Simulation summary

PET-OMAD-S+D3(BJ) (machine-learned potential) run on BiAgK2Rb3Sb (R3m, #160) finished: transverse acoustic velocity vT in polycrystalline form = 1.369 km/s, Debye temperature ΘD from the average sound velocity = 138.0 K
DFT-r2SCAN run on TaNO (C2/m), -2.4% biaxial strain in the (001) plane finished: largest Ta–ligand distance in the first coordination shell = 2.273 Å, relative change in the (001) interplanar spacing = 1.582 %
DFT-HSE06 run on AlGa2Ti (I4/mmm, #139) finished: bulk elastic modulus = 113 GPa
DFT-r2SCAN run on Ir2CaSiGe (I4mm, #107), biaxially strained by +2% in the (100) plane finished: average volume per atom = 17.7 Å³ per atom
DFT-r2SCAN run on Cd2Si2P3Bi (C2) finished: formation energy from the elements = -0.11 eV per atom
DFT-r2SCAN run on Cr4Zn (I4/m) finished: electronic density of states near the Fermi level (within about 0.2 eV) = 0.764 states/eV per atom
DFT-r2SCAN run on pyrite FeS2, pressurized to 10 GPa finished: average volume per atom = 12.4 Å³ per atom [experiment: FeS2 (Pa-3) at ambient pressure: volume 13.24 Å³/atom (diffraction)]
GW (G₀W₀@PBE) run on PtS2 (R-3m, #166), biaxially strained by -2.4% in the (0001) plane finished: calculated energy gap = 1.33 eV [experiment: unstrained PtS2 (P-3m1): band gap 0.95 eV (layer-type structure)]
DFT (LDA) run on ordered In0.5Al0.5P (P-4m2, #115), biaxially strained by +3% in the (100) plane finished: energy relative to the unstrained structure = 19.18 meV atom⁻¹, average in-plane stress (σxx + σyy)/2 (tensile > 0) = 4.472 GPa
r²SCAN-L run on AlTaPt2 (Pmm2), on the lattice of MgTaPt2 finished: calculated energy gap = 0.00 eV
rVV10 run on Sn2CoI6 (C2/m, #12), fixed CoPb2I6 cell (remark: doubtful: the gap is so narrow that the bands may be crossed or inverted) finished: calculated energy gap = 0.09 eV
DFT-PBEsol run on Cd2Hg2BeS5 (Imm2, #44) finished: formation energy from the elements = -0.50 eV per atom
DFT-PBEsol run on ordered LiTe0.75S0.25 (P1, #1) finished: average volume per atom = 24.1 Å³ per atom
MACE-MPA-0 (machine-learned potential) run on VTaW2C4 (R-3m, #166) finished: average volume per atom = 10.2 Å³ per atom
PBEsol+DMFT run on TiWZrN2 (Cc, #9) finished: largest lasting magnetic moment of any d shell in the paramagnetic regime = 0.000 μ_B, maximum short-time (τ = 0) d-shell moment = 1.477 μ_B, mass enhancement m*/m = 1.064
MACE-MPA-0 (machine-learned potential) run on Pt4Au (I4/m) finished: average volume per atom = 16.1 Å³ per atom
r²SCAN+D3(BJ)-ATM run on LuKO2 (P63/mmc, #194) finished: average volume per atom = 15.1 Å³ per atom
TASK run on GaIn2AsSb2 (Cm, #8) finished: calculated energy gap = 0.00 eV
vdW-DF2 run on CuW2Ta2 (I4/mmm, #139) finished: calculated energy gap = 0.00 eV
rVV10 run on NbMnTe4 (P2/m) (remark: without LO-TO splitting) finished: maximum zone-center phonon frequency (no LO-TO splitting) = 213 cm^-1
DFT-r2SCAN run on pyrochlore Ti2Lu2O7 (Fd-3m, #227), uniaxial [001] strain of +1%, laterally clamped finished: energy relative to the unstrained structure = 1.333 meV atom⁻¹, uniaxial normal stress (compression negative) = 3.734 GPa
DFT-r2SCAN run on RhCo4 (I4/m, #87), biaxially strained by +2% in the (001) plane finished: magnetic moment = 1.72 μB/atom
DFT-PBEsol run on Cu2GaAlSeS3 (P1) finished: harmonic average of the effective mass of holes over crystal directions = 0.406 m_e, arithmetic mean of the Voigt and Reuss shear moduli = 35.22 GPa, polycrystalline Young's modulus (Hill) = 92.81 GPa, Γ-point frequency of the computational cell's topmost phonon branch = 426.6 cm^-1, mixing enthalpy with respect to I-4 Cu2GaAlSe4 and I-4 Cu2GaAlS4 = 4.503 meV atom⁻¹, Poisson's ratio νH in the Hill approximation = 0.318
HSE12s run on TlRb2Cs2Br5 (C2, #5) (remark: doubtful) finished: harmonic average of the effective mass of holes over crystal directions = 1.438 m_e
DFT-HSE06 run on Al2Cd2O5 (R3m, #160) finished: calculated energy gap = 1.89 eV
HISS+SOC run on CuRu4Ta3 (Pmmm, #47), uniaxial strain ∥ [001]: +4.5% finished: electronic density of states near the Fermi level (within about 0.2 eV) = 0.089 states/eV per atom, energy relative to the unstrained structure = 29.23 meV atom⁻¹, uniaxial normal stress (compression negative) = 13.90 GPa
DFT-HSE06 run on Sn2BaTl2Te4 (C2/m, #12), uniaxial [010] strain of +3%, laterally clamped finished: calculated energy gap = 0.92 eV
GAM run on MoCaO4 (P2/c, #13) finished: calculated energy gap = 2.90 eV [experiment: MoCaO4 (tetragonal scheelite, I41/a): band gap 4.5 eV (single crystal, optical absorption)]
DFT-PBEsol run on AgPtSc2 (P4/mmm, #123), fixed Sc2NiAg cell finished: electronic density of states near the Fermi level (within about 0.2 eV) = 0.751 states/eV per atom, Fermi velocity averaged over the Fermi surface = 4.723 10⁵ m/s
HSE06+D3(BJ) run on Ga4TeSeS2 (Cm, #8), +2% biaxial (100) strain at constant perpendicular cell length finished: calculated energy gap = 1.32 eV
DFT-HSE06 run on Fe2CaBa3O9 (P-3m1, #164) finished: calculated smallest direct gap = 2.268 eV, largest atomic spin magnetic moment = 2.705 μ_B
DFT-r2SCAN run on Sn2Cu2InAg3 (Amm2, #38) finished: formation energy from the elements = 0.14 eV per atom